Calculated properties

formula & space group & case & functional & remark & result & measured \\
\hline
Al4Fe5Mn & P4/mmm, tetragonal & - & r²SCAN & - & calculated bandgap 0.00 eV & - \\
α-CF4 & - & - & PET-OMat-S+D3(BJ) (machine-learned potential) & - & cell volume per atom 13.8 A^3/atom & volume = 13.32 Å³/atom (diffraction) \\
Zr6Sc2SO & Fm-3m, cubic & - & SCAN & - & electronic density of states near the Fermi level (within about 0.2 eV) 0.539 states/eV per atom & - \\
HfNi2Si2 & I4/mmm & - & PBEsol+DMFT & - & largest local d moment surviving at long times in the paramagnet 0.049 Bohr magnetons; largest equal-time local magnetic moment of any d shell 0.963 Bohr magnetons; effective mass enhancement 1.134 & - \\
Co2LaAs2 & I4/mmm, tetragonal & - & r²SCAN & - & electronic density of states near the Fermi level (within about 0.2 eV) 0.508 states/eV per atom; spin polarization near the Fermi level -2.08 %; largest local magnetic moment (spin contribution) 1.023 Bohr magnetons; orbital magnetic moment of the most magnetic element 0.036 Bohr magnetons & - \\
C2H4S2 & Pna21, orthorhombic & [010]–[100] shear strain: +2.25% & r²SCAN+D3(BJ) & doubtful: the cell may not be fully relaxed & strain-induced change in total energy 0.038 meV atom⁻¹ & - \\
C22H24S2 & P-1 & at 2 GPa & HSE06+D3 & - & unit cell dimension a 4.280 Å; cell length b 7.610 Å; lattice constant c 12.26 Å; calculated density 1.478 g cm⁻³; mean NN distance 1.164 Å; shortest center-to-vertex distance in the H coordination polyhedron 1.081 Å & - \\
Zr3HfSb2P2 & P3m1, trigonal & (10-10) plane strained biaxially by -0.5% & HSE06 & - & calculated bandgap 0.00 eV & - \\
CuRh5Mn2 & I4/mmm, tetragonal & under 8 GPa pressure & PBEsol & not the ground state & magnetization M 0.00 Bohr magnetons per atom & - \\
Ga4S4SeTe & C2/m, monoclinic & under 12 GPa pressure & MS1 & - & electronic density of states near the Fermi level (within about 0.2 eV) 0.358 states/eV per atom & - \\
ZnCoLa & P-62m, hexagonal & lattice fixed to that of LaIrZn & optB86b-vdW & - & electronic density of states near the Fermi level (within about 0.2 eV) 0.758 states/eV per atom & - \\
WMo3Te8 & Imm2, orthorhombic & - & rev-vdW-DF2 & - & isotropic shear modulus μ (Hill approximation) 27.61 GPa; Hill Young's modulus E_H 67.03 GPa; VRH Poisson's ratio 0.214 & - \\
SnLiSr & P-6m2, hexagonal & - & MACE-MPA-0 (machine-learned potential) & - & isotropic shear modulus μ (Hill approximation) 21.06 GPa; Hill Young's modulus E_H 50.14 GPa; elastic constant C11 64.98 GPa; elastic constant C12 16.45 GPa; elastic constant C13 7.96 GPa; elastic constant C33 51.40 GPa & - \\
A15 AlNb3 & - & under uniaxial strain of -0.5% in the [001] direction & r²SCAN & - & electronic density of states near the Fermi level (within about 0.2 eV) 1.459 states/eV per atom; strain-induced change in total energy -0.308 meV atom⁻¹; uniaxial stress (+ tensile, − compressive) 0.117 GPa & - \\
RaSrCaFeS6 & F-43m & - & r²SCAN & - & cell volume per atom 23.9 A^3/atom & - \\
β′-AlNi2Ti & - & (001) plane strained biaxially by -0.8% & MACE-MPA-0 (machine-learned potential) & - & cell volume per atom 12.7 A^3/atom & - \\
In6BaSi2 & P4/mmm, tetragonal & lattice fixed to that of BaIn6Al2 & optPBE-vdW & - & electronic density of states near the Fermi level (within about 0.2 eV) 0.565 states/eV per atom & - \\
NiCo2Fe4Mn & I4/mmm, tetragonal & - & rMS-RPBEl & - & electronic density of states near the Fermi level (within about 0.2 eV) 0.689 states/eV per atom; spin polarization near the Fermi level -35.93 %; largest local magnetic moment (spin contribution) 2.761 Bohr magnetons & - \\
NiSeO3 & Pnma, orthorhombic & (001) plane strained biaxially by -4.5% & B1WC & not the ground state & magnetization M 0.40 Bohr magnetons per atom & - \\
Pd2GeS6 & C2/m, monoclinic & - & r²SCAN+D3(BJ) & - & reciprocal of the direction-averaged inverse hole effective mass 1.111 m_0; median of the energy distribution of optical transitions 2.631 eV & - \\
SnIn3Sc3Se8 & R-3m, rhombohedral & - & PBEsol & - & bulk modulus B 39 GPa & - \\
TiIrCo4 & F-43m & +1.2% uniaxial strain along [001] & PBEsol & - & magnetization M 0.99 Bohr magnetons per atom & - \\
Fe4BaO7 & P63/m, hexagonal & under uniaxial strain of +0.75% in the [1-100] direction & PBEsol & not the ground state; doubtful & strain-induced change in total energy 0.260 meV atom⁻¹; uniaxial stress (+ tensile, − compressive) 0.891 GPa & - \\
CuAg & R-3m, rhombohedral & under uniaxial strain of -1.5% in the [0001] direction & PBEsol & - & electronic density of states near the Fermi level (within about 0.2 eV) 0.286 states/eV per atom; mean Fermi velocity ⟨v_F⟩ 12.10 10⁵ m/s; strain-induced change in total energy 1.955 meV atom⁻¹; uniaxial stress (+ tensile, − compressive) -2.683 GPa & - \\